Calculated properties

Formula, Symmetry, Method, Result, measured
LiAcOsH6, "P-6m2, no. 187", r2SCAN meta-GGA, electron effective mass in the ab plane 1.6 m₀; electron effective mass me* along the c direction 0.64 m₀, -
PuPt4Au, "F-43m, no. 216", r2SCAN meta-GGA, shortest Pt–Pt distance 2.66 Å; NN Pt–Au separation 3.13 Å; NN Pu–Pt separation 3.13 Å, -
VPdB, "Cmcm, no. 63", r2SCAN meta-GGA, electronic DOS at the Fermi energy 0.66 per eV per atom, -
Sr3Ga4O9, "P-1, no. 2", r2SCAN meta-GGA, elastic tensor component C45 2.2 GPa; elastic tensor component C46 0.8 GPa; elastic tensor component C56 9.4 GPa, -
NaLiLa2S4, "Imma, no. 74", r2SCAN meta-GGA, valence-band separation Ev1 − Ev2 0.00 eV, -
Lu5Re2O12, "C2/m, no. 12", r2SCAN meta-GGA, ΔE_hull 0.0 meV atom⁻¹; atomisation energy per atom 6.88 eV/atom; mass density 10.08 g/cm3; formation enthalpy with spin-orbit coupling -3.139 eV/atom, -
PbFCl-type LaSeF, -, r2SCAN meta-GGA, calculated direct band gap 1.65 eV, band gap = 2.2 eV
MnHf4(PO4)6, R-3, r²SCAN+U, volume per atom 14 Å³/atom, -